First-principles data

crystal, symmetry, system, measured, functional, remark, result
Ga2Se3, "C2/m, no. 12", -, "Ga2Se3 (β, Cc): band gap = 2.04 eV (77 K, indirect, electroabsorption)", DD-r2SCANH, -, theoretical widest gap near the Fermi level 2.366 eV; theoretical gap between filled and empty levels 2.366 eV
Ga2TeSe, -, sheet, -, HSE06, -, theoretical widest gap near the Fermi level 2.260 eV; theoretical gap between filled and empty levels 2.260 eV
wurtzite MgTe, "P63mc, no. 186", "calcium-on-magnesium substitution, 1 out of 18", "undoped MgTe (β, wurtzite, P63mc): band gap = 3.49 eV (direct)", DD-RSH-CAM, -, theoretical widest gap near the Fermi level 3.717 eV; theoretical gap between filled and empty levels 3.717 eV
MgHg2ZnS4, P3m1, "Li substituting for Hg (site 2 of 2), 1 in 8", -, LDA, -, theoretical widest gap near the Fermi level 0.818 eV; theoretical gap between filled and empty levels 0.000 eV
Ga3P2As, "P3m1, no. 156", -, -, PBEsol, -, theoretical widest gap near the Fermi level 0.860 eV; theoretical gap between filled and empty levels 0.860 eV
Ag2CdGeS4, "I-42m, no. 121", -, "Ag2CdGeS4 (orthorhombic, Pna2_1, Pna21): band gap = 2.32 eV", LDA, -, theoretical widest gap near the Fermi level 0.311 eV; theoretical gap between filled and empty levels 0.311 eV
InGa6P2As5, Imm2, "neutral P-on-As antisite (site 1 of 5), 28-atom cell", -, HSE06, -, theoretical widest gap near the Fermi level 1.437 eV; theoretical gap between filled and empty levels 1.437 eV
Li8TeSe3O16, P2, "neutral Li vacancy (site 5 of 5), 28-atom cell", -, r2SCAN, "doubtful: the cell, or its vacuum, may be too small for this result", theoretical widest gap near the Fermi level 1.364 eV; theoretical gap between filled and empty levels 1.202 eV
Pb2STe, "P-1, no. 2", -, -, HSE06, -, theoretical widest gap near the Fermi level 1.061 eV; theoretical gap between filled and empty levels 1.061 eV
PtCuPS2, "Cmc21, no. 36", -, -, Hartree-Fock, doubtful, theoretical widest gap near the Fermi level 6.652 eV; theoretical gap between filled and empty levels 6.652 eV
IrAsTe, "P213, no. 198", -, -, optB88-vdW, -, theoretical widest gap near the Fermi level 0.889 eV; theoretical gap between filled and empty levels 0.889 eV
monazite-type LaAsO4, -, "neutral arsenic vacancy, periodic cell with 24 atoms", -, HSE06, -, theoretical widest gap near the Fermi level 3.229 eV; theoretical gap between filled and empty levels 3.229 eV; net spin moment of the cell 1 μB; largest spin moment on one atom 0.321 μB
Ge2VF8, "C2/m, no. 12", -, -, HSE06+D3(BJ), -, theoretical widest gap near the Fermi level 2.827 eV; theoretical gap between filled and empty levels 2.827 eV; largest spin moment on one atom 0.833 μB
In2S3, P-1, "P substituting for S (site 1 of 3), 1 in 18", undoped In2S3 (I41/amd): band gap = 2.1 eV, PBEsol, -, theoretical widest gap near the Fermi level 0.795 eV; theoretical gap between filled and empty levels 0.000 eV
alpha-Si3N4, P31c, "Au substituting for Si (site 2 of 2), 1 in 12", "undoped Si3N4 (P31c): optical gap = 5.6 eV (powder, diffuse reflectance edge)", HSE06, -, theoretical widest gap near the Fermi level 1.902 eV; theoretical gap between filled and empty levels 0.000 eV; net spin moment of the cell 1 μB; largest spin moment on one atom 0.419 μB
CaYAgS3, "C2/m, no. 12", -, -, HISS, -, theoretical widest gap near the Fermi level 1.994 eV; theoretical gap between filled and empty levels 1.994 eV
H8CdCuO4Cl4, "P-1, no. 2", "neutral hydrogen vacancy (site 3 of 4), periodic cell with 36 atoms", -, HSE06, doubtful, theoretical widest gap near the Fermi level 1.789 eV
chalcopyrite ZnSiP2, "I-42d, no. 122", "platinum-on-zinc substitution, 25% Pt doping", "ZnSiP2 (chalcopyrite, I-42d): band gap = 2.13 eV (300 K, pseudodirect, undoped)", OFR2, -, theoretical widest gap near the Fermi level 0.708 eV; theoretical gap between filled and empty levels 0.000 eV
HfGeSi2O8, Cmm2, -, -, evGW@r2SCAN, -, theoretical widest gap near the Fermi level 5.812 eV; theoretical gap between filled and empty levels 5.812 eV
Ga6Te4SeS, -, "neutral S-on-Te antisite (site 4 of 4) in a sheet, 60-atom cell", -, HISS, -, theoretical widest gap near the Fermi level 2.610 eV; theoretical gap between filled and empty levels 2.610 eV
YBiO2F2, "P-4m2, no. 115", "neutral yttrium on the bismuth site, periodic cell with 24 atoms", -, mBJ, -, theoretical widest gap near the Fermi level 4.149 eV; theoretical gap between filled and empty levels 4.149 eV
Ca2HfPbO6, "P21/c, no. 14", "nitrogen-on-oxygen substitution (site 1 of 3), 1 out of 24", -, DD-RSH-CAM, -, theoretical widest gap near the Fermi level 3.812 eV; theoretical gap between filled and empty levels 3.812 eV; net spin moment of the cell 1 μB; largest spin moment on one atom 0.789 μB
B5N2PAs2, "Cm, no. 8", -, -, r2SCAN+rVV10, -, theoretical widest gap near the Fermi level 0.802 eV; theoretical gap between filled and empty levels 0.802 eV
Bi3SbS3Te3, Cm, -, -, rVV10, -, theoretical widest gap near the Fermi level 0.462 eV; theoretical gap between filled and empty levels 0.462 eV
ScSbO4, "C2/c, no. 15", -, -, HSE06, -, theoretical widest gap near the Fermi level 4.510 eV; theoretical gap between filled and empty levels 4.510 eV
stishovite (SiO2), -, -, "optical gap = 8.75 eV (single crystal, 290 K, optical absorption threshold)", r2SCAN+SOC, -, theoretical widest gap near the Fermi level 6.531 eV; theoretical gap between filled and empty levels 6.531 eV
Sr2GeO4, I4/mmm, -, -, r2SCAN0, -, theoretical widest gap near the Fermi level 5.795 eV; theoretical gap between filled and empty levels 5.795 eV
BaGe2, Pnma, "K substituting for Ba (9-fold site), 1 in 16", "undoped BaGe2 (orthorhombic, Pnma): band gap = 1.0 eV", r2SCAN+D3(BJ), -, theoretical widest gap near the Fermi level 0.730 eV; theoretical gap between filled and empty levels 0.000 eV
CrGaB2O6, "R-3, no. 148", "zinc-on-boron substitution, 1 out of 8", -, TASK, -, theoretical widest gap near the Fermi level 2.033 eV; theoretical gap between filled and empty levels 0.000 eV
YAgHfS4, "Imma, no. 74", "neutral silver on the yttrium site, periodic cell with 28 atoms", -, DSH, -, theoretical widest gap near the Fermi level 0.948 eV; theoretical gap between filled and empty levels 0.638 eV
Ga4AlP5, R3m, "neutral Xe interstitial, 40-atom cell", -, PBEsol, -, theoretical widest gap near the Fermi level 0.337 eV; theoretical gap between filled and empty levels 0.337 eV
W3MoS5Te3, "P1, no. 1", "phosphorus-on-sulfur substitution (site 4 of 5), 1 out of 10", -, rVV10, doubtful: it relaxed to a cell whose proportions differ from the given one's by over 8%, theoretical widest gap near the Fermi level 0.609 eV; theoretical gap between filled and empty levels 0.000 eV